According to DFT (PBEsol), ordered PtGe<sub>0.5</sub>Si<sub>0.5</sub> (space group #51) (remark: doubtful) has a DOS within ~0.2 eV of E<sub>F</sub> of 0.168 states/eV per atom.
At the DFT-LDA level, GeBi3SbTe7 (space group P3m1) (remark: doubtful: it includes the strain energy of another functional's geometry) shows a heat of formation of -0.15 eV atom⁻¹.
At the DFT (r2SCAN) level, ordered Hf<sub>0.2</sub>Zr<sub>0.8</sub>O<sub>2</sub> (space group #87) (+1% biaxial strain in the (100) plane) shows a computed energy gap of 3.78 eV.
At the DFT (r2SCAN) level, Nb3Mo3C4 (space group P4mm) (at 5 GPa) shows a DOS within ~0.2 eV of E<sub>F</sub> of 0.456 states/eV per atom.
At the r2SCAN+D3(BJ) level, ordered In<sub>0.25</sub>Al<sub>0.75</sub>As (space group #10) shows a DOS within ~0.2 eV of E<sub>F</sub> of 0.220 states/eV per atom.
At the PBE+D3(BJ) level, Al<sub>2</sub>GaP<sub>2</sub>As (space group #156) shows an atomic volume of 21.2 Å³ per atom.
According to DFT (PBEsol), AlVSe<sub>4</sub> (space group #82) (+1.2% biaxial strain in the (001) plane) has an elastic strain energy of 0.447 meV atom⁻¹ and an average in-plane stress (tensile positive) of 0.305 GPa.
According to MACE-MPA-0 (machine-learned potential), Fe<sub>2</sub>PtNi<sub>9</sub> (space group #123) has a frequency of the lowest Γ-point optical mode (negative values denote imaginary frequencies) of 91.34 cm⁻¹.
At the hybrid DFT (HSE06) level, ScGe<sub>2</sub>SbTe<sub>5</sub> (space group #156) shows a computed min. direct gap of 0.631 eV.
At the DFT (r2SCAN) level, Ag3In3Bi2 (space group Pm) (at 4.5 GPa) shows an a-axis lattice constant of 5.644 Å, a lattice parameter b of 4.570 Å, a lattice parameter c of 7.183 Å, a theoretical density of 9.830 g/cc, a ⟨d<sub>NN</sub>⟩ of 2.861 Å and a distance from silver to the closest atom in its first coordination shell of 2.790 Å.
According to DFT-LDA, AlP (aluminum phosphide) (space group #187) has a computed energy gap of 0.00 eV. When AlP (F-43m) is measured, the band gap is 2.52 eV.
According to DFT (PBEsol), Fe<sub>2</sub>CoPtNi<sub>4</sub> (space group #25) has an a-axis lattice constant of 3.563 Å, a lattice parameter b of 3.607 Å, a lattice parameter c of 7.022 Å, a theoretical density of 11.05 g/cc and a ⟨d<sub>NN</sub>⟩ of 2.469 Å.
At the DFT (PBEsol) level, LaAlSi<sub>2</sub>O<sub>7</sub> (space group #5) shows a theoretical density of 4.349 g/cc, a ⟨d<sub>NN</sub>⟩ of 1.724 Å, an a-axis lattice constant of 6.737 Å, a lattice parameter b of 8.345 Å, a lattice parameter c of 4.592 Å and a conventional unit-cell parameter β of 98.79 degrees.
According to DFT (PBEsol), wurtzite aluminum antimonide (+2.4% biaxial strain in the (0001) plane) has an elastic strain energy of 11.94 meV atom⁻¹ and an average in-plane stress (tensile positive) of 2.652 GPa.
According to DFT-LDA, ordered Sn<sub>0.5</sub>Ge<sub>0.25</sub>Si<sub>0.25</sub> (space group #25) (+1% biaxial strain in the (001) plane) has an atomic volume of 27.1 Å³ per atom.
According to DFT (PBEsol), CuAu-ordered AlGaN2 (space group P-4m2) has an atomic volume of 10.9 Å³ per atom.
According to DFT (PBE), Pb<sub>3</sub>SnTi<sub>2</sub>O<sub>9</sub> (space group #164) has an atomic volume of 13.1 Å³ per atom.
According to HSE06@PBE, TaNO (space group C2/m) (+3% biaxial strain in the (001) plane) has a computed min. direct gap of 3.666 eV. In experiments on unstrained TaNO (C2/m), the smallest direct gap is 2.59 eV (powder, optical).
According to SCAN, zinc-blende Si<sub>0.5</sub>Ge<sub>0.5</sub> has an atomic volume of 21.3 Å³ per atom.
According to DFT (PBE), Ge<sub>2</sub>C (space group #156) has a theoretical density of 5.644 g/cc, a ⟨d<sub>NN</sub>⟩ of 2.079 Å, an a-axis lattice constant of 3.435 Å, a lattice parameter c of 9.054 Å and a C-site bond length averaged over the 4 nearest neighbours of 2.062 Å.
According to PBE+D3(BJ), LiAlS2 (space group R3m) has an electron band mass of 0.28 mₑ.
According to DFT (PBEsol), VTi<sub>2</sub>ZrN<sub>4</sub> (space group #10) (+1% biaxial strain in the (010) plane) has a total magnetic moment per atom of 0.08 Bohr magnetons per atom.
At the DFT (PBEsol) level, NdFeNi<sub>4</sub> (space group #187) (-3.6% uniaxial strain along [0001]) shows a DOS within ~0.2 eV of E<sub>F</sub> of 2.302 states/eV per atom, a spin polarization P close to the Fermi level of 35.02 %, a maximum spin magnetic moment on a single atom of 2.853 μB, an elastic strain energy of -5.877 meV atom⁻¹ and a σ<sub>uniaxial</sub> (tensile > 0) of -8.346 GPa.
According to DFT-LDA, InBAs2 (space group R3m) has a DOS within ~0.2 eV of E<sub>F</sub> of 0.125 states/eV per atom.
At the DFT (PBE) level, CdHgSTe (space group #156) shows a heat of formation of -0.31 eV atom⁻¹.
According to DFT-LDA, fcc ruthenium has a bulk elastic modulus of 367 GPa. Experiment gives Ru (P63/mmc) a bulk modulus of 320 GPa.
At the r2SCAN+rVV10 level, HfTa<sub>3</sub>C<sub>2</sub>O<sub>2</sub> (space group #156) shows a DOS within ~0.2 eV of E<sub>F</sub> of 0.372 states/eV per atom.
At the DFT (PBEsol) level, Ti<sub>3</sub>VO<sub>8</sub> (space group #12) (+0.75% biaxial strain in the (100) plane) shows an atomic volume of 10.2 Å³ per atom.
At the r2SCAN+rVV10 level, SnSi<sub>5</sub>C<sub>3</sub>Ge<sub>3</sub> (space group #156) (+1% uniaxial strain along [0001]) shows a DOS within ~0.4 eV of E<sub>F</sub> of 0.115 states/eV per atom.
At the SevenNet-l3i5 (machine-learned potential) level, GeAsO<sub>3</sub> (space group #225) shows a frequency of the lowest Γ-point optical mode (negative values denote imaginary frequencies) of -279.8 cm⁻¹.
According to rev-vdW-DF2, MoTe<sub>2</sub> (molybdenum ditelluride) (space group #11) has a shortest distance between molybdenum and a neighbouring atom of 2.713 Å.
At the PET-OMat-S+D3(BJ) (machine-learned potential) level, RbYOTe (space group #25) (-0.75% biaxial strain in the (001) plane) shows a frequency of the lowest Γ-point optical mode (negative values denote imaginary frequencies) of 50.70 cm⁻¹.